First-principles data

Formula, Space group, Functional, Incompressibility [GPa], measured
La2Ce2O7, Fd-3m, r²SCAN, 140, -
Ag4CrSn3Te8, R-3m, r²SCAN, 56, -
AlB2-type tantalum diboride, "P6/mmm, #191", r²SCAN, 317, "bulk modulus 336.3 GPa (AlB2-type hexagonal, powder, equation of state from high-pressure X-ray diffraction)"
TaV4C5, I4/m, r²SCAN, 313, -